Simulation summary

InSbSe3, Pb_{In} center in a sheet, 1 out of 4; PBEsol; calculated width of the largest electronic gap close to EF 0.225 eV; calculated E_LUMO − E_HOMO 0.000 eV
Mg3HgS4 [Pmn2_1, no. 31], Bi_{Mg} center (site 2 of 2), 1 out of 12; r2SCAN; calculated width of the largest electronic gap close to EF 1.305 eV; calculated E_LUMO − E_HOMO 0.595 eV
Rb2Cu2HfTe4 [C222], Se substituting for Te, 1 in 16; HSE06; calculated width of the largest electronic gap close to EF 2.116 eV; calculated E_LUMO − E_HOMO 2.116 eV
MgS2O7 [P-1, no. 2]; HSE06; calculated width of the largest electronic gap close to EF 7.939 eV; calculated E_LUMO − E_HOMO 7.939 eV
LaTaN2O [Pmc2_1, no. 26], C_{N} center (4-fold site), 1 out of 16; HSEsol (remark: doubtful); calculated width of the largest electronic gap close to EF 0.926 eV; vs measured: undoped LaTaN2O (perovskite): optical gap 2.0 eV (powder, from absorption onset wavelength, diffuse reflectance)
Ag2CdSiSe3Te [Cm, no. 8], Hg_{Cd} center, 1 out of 4; PBE0+SOC; calculated width of the largest electronic gap close to EF 1.715 eV; calculated E_LUMO − E_HOMO 1.715 eV
Al7As5Sb2 [I-4m2], P substituting for Sb, 1 in 4; r2SCAN+D4; calculated width of the largest electronic gap close to EF 1.312 eV; calculated E_LUMO − E_HOMO 1.312 eV
CsCeCdSe3 [Cmcm]; HSE12s (remark: doubtful); calculated width of the largest electronic gap close to EF 3.141 eV; calculated E_LUMO − E_HOMO 3.141 eV; vs measured: band gap 2.4 eV (orthorhombic)
alpha-GeSe [Pnma, no. 62], C_{Se} center, 1 out of 16; rVV10; calculated width of the largest electronic gap close to EF 0.641 eV; calculated E_LUMO − E_HOMO 0.641 eV; vs measured: undoped GeSe (Pnma): band gap 1.0 eV (single crystal, optical absorption)
spinel ZnGa2O4, Nb_{Zn} center, 1 out of 4; DD-RSH-CAM (remark: doubtful: the moment doesn't fit the electron count, so bands are partly filled on this k-mesh); calculated width of the largest electronic gap close to EF 3.301 eV; calculated E_LUMO − E_HOMO 0.000 eV; net spin magnetisation per cell 2.25 Bohr magnetons; maximum local spin moment 1.658 Bohr magnetons
KAgCO3 [Pcca, no. 54], Ge_{C} center, Ge doping level: 25%; HSE06; calculated width of the largest electronic gap close to EF 3.460 eV; calculated E_LUMO − E_HOMO 3.460 eV
pyrite-type PdN2 [Pa-3, no. 205]; HSE06; calculated width of the largest electronic gap close to EF 0.916 eV; calculated E_LUMO − E_HOMO 0.916 eV
InGaAlAs3 [C2]; HSE06; calculated width of the largest electronic gap close to EF 1.350 eV; calculated E_LUMO − E_HOMO 1.350 eV
Cu10In5B5As2S18 [P1, no. 1], widely separated impurity pair; r2SCAN+rVV10; calculated width of the largest electronic gap close to EF 1.365 eV; calculated E_LUMO − E_HOMO 0.000 eV
chalcopyrite CuInS2 [I-42d], Zr substituting for In, 1 in 8; r2SCAN+D3(BJ)-ATM; calculated width of the largest electronic gap close to EF 0.605 eV; calculated E_LUMO − E_HOMO 0.000 eV; vs measured: undoped CuInS2 (chalcopyrite, I-42d): band gap 1.5 eV
CsKNa2Te2 [C2/m, no. 12]; vdW-DF2; calculated width of the largest electronic gap close to EF 1.918 eV; calculated E_LUMO − E_HOMO 1.918 eV
V2O5 [Fdd2, no. 43], N_{O} center (site 1 of 3), N doping level: 10%; r2SCAN+rVV10; calculated width of the largest electronic gap close to EF 1.213 eV; calculated E_LUMO − E_HOMO 1.213 eV; vs measured: undoped V2O5 (orthorhombic alpha-V2O5, Pmmn): optical gap 2.47 eV (powder, UV-Vis absorption)
InGa2As3 [P31m], S substituting for As (next to 4 Ga), 1 in 18; HSE06; calculated width of the largest electronic gap close to EF 0.436 eV; calculated E_LUMO − E_HOMO 0.000 eV
AgBiW2O8 [I-4, no. 82], O_{i}⁰ center, 24 atoms/cell; GW (G0W0 from r2SCAN); calculated width of the largest electronic gap close to EF 2.373 eV; calculated E_LUMO − E_HOMO 1.180 eV
In2GaAlP4 [Pc, no. 7]; PBEsol; calculated width of the largest electronic gap close to EF 1.135 eV; calculated E_LUMO − E_HOMO 1.135 eV; vs measured: Al0.25Ga0.25In0.5P (alloy, F-43m): band gap 2.25 eV (disordered alloy, at direct-indirect crossover composition)
Hg8STe7 [Fmm2, no. 42], V_{Hg}⁰ center (site 1 of 4), 32 atoms/cell; HSE06; calculated width of the largest electronic gap close to EF 0.212 eV; calculated E_LUMO − E_HOMO 0.000 eV
BaSrBiAt [R3m, no. 160], Ca_{Sr} center, 1 out of 7; DD-r2SCANH; calculated width of the largest electronic gap close to EF 1.920 eV; calculated E_LUMO − E_HOMO 1.920 eV
Al3B5N5P3 [P1, no. 1], P_{Al}⁰ center (site 3 of 3), 32 atoms/cell; rVV10; calculated width of the largest electronic gap close to EF 1.009 eV; calculated E_LUMO − E_HOMO 1.009 eV
Al3P2As [P-4m2], neutral Al vacancy (site 2 of 4), 48-atom cell; r2SCAN+D3(BJ)-ATM (remark: doubtful: the cell, or its vacuum, may be too small for this result); calculated width of the largest electronic gap close to EF 1.338 eV
InGa4P4As [Cm, no. 8]; r2SCAN+rVV10; calculated width of the largest electronic gap close to EF 1.692 eV; calculated E_LUMO − E_HOMO 1.692 eV
tetragonal scheelite BiVO4 [I41/a], Y substituting for V, 25% Y; LDA; calculated width of the largest electronic gap close to EF 1.187 eV; calculated E_LUMO − E_HOMO 1.187 eV
RbKPtTe2 [Imm2], Cs substituting for Rb, 1 in 8; HSE06; calculated width of the largest electronic gap close to EF 1.609 eV; calculated E_LUMO − E_HOMO 1.609 eV
Ga7AlTe3Se5 [P3m1, no. 156]; DD-r2SCANH; calculated width of the largest electronic gap close to EF 1.596 eV; calculated E_LUMO − E_HOMO 1.596 eV
Cd4HgZnSe6 [P3m1, no. 156], Cu_{Cd} center (site 3 of 4), 1 out of 16; HSE06 (remark: doubtful: a missing or small moment may come from starting with too little spin, or none); calculated width of the largest electronic gap close to EF 0.934 eV; calculated E_LUMO − E_HOMO 0.000 eV; net spin magnetisation per cell 0.000 Bohr magnetons; maximum local spin moment 0.000 Bohr magnetons
Be3ZnS2Se2 [Cmm2, no. 35], Cl_{S} center, 1 out of 8; HSE06; calculated width of the largest electronic gap close to EF 3.353 eV; calculated E_LUMO − E_HOMO 0.000 eV
Ba2CuSi2O7 [P-421m]; PBEsol+U+D3(BJ); calculated width of the largest electronic gap close to EF 1.675 eV; calculated E_LUMO − E_HOMO 1.673 eV
HP2-SiS2, Ge_{Si} center (site 1 of 3), 1 out of 12; HSE12s; calculated width of the largest electronic gap close to EF 3.773 eV; calculated E_LUMO − E_HOMO 3.773 eV